Computed values

| compound | space group | case | functional | calculated bandgap energy [eV] | measured |
|---|---|---|---|---|---|
| NbFeSb | F-43m | - | HSE06 | 1.22 | band gap = 0.51 eV (at an unstated temperature, from high-temperature transport measurements) |
| CaCAs$_2$ | R$\bar{3}$m, no. 166 | - | r2SCAN | 0.76 | - |
| Pb3STe2 | P-3m1 | - | PBE0 | 1.33 | - |
| galena (lead sulfide) | - | - | GW (G0W0@LDA) | 0.61 | band gap = 0.41 eV (direct) |
| chalcopyrite LiGaTe2 | I-42d | - | HSE06 | 2.52 | band gap = 2.31 eV (chalcopyrite) |
| A15 V$_3$Pt | - | - | revPBE | 0.00 | band gap = 0 eV (a metal, no gap) |
| LiZnP | F-43m | - | GW (G0W0@PBE) | 1.79 | band gap = 2.04 eV (half-Heusler) |
| half-Heusler HfNiSi | - | - | PBEsol | 0.71 | - |
| wurtzite indium nitride | - | - | PBE0 | 1.35 | band gap = 0.7 eV (300 K, direct) |
| dolomite (CaMgC$_2$O$_6$) | - | at 3 GPa | HSE06@PBE | 7.30 | - |
| CsCl-type MgAg | - | on the lattice of MgHg | r2SCAN | 0.00 | unstrained MgAg (Pm-3m): band gap = 0 eV (metallic, no gap) |
| L12 Pt$_3$Pb | - | - | r2SCAN | 0.00 | - |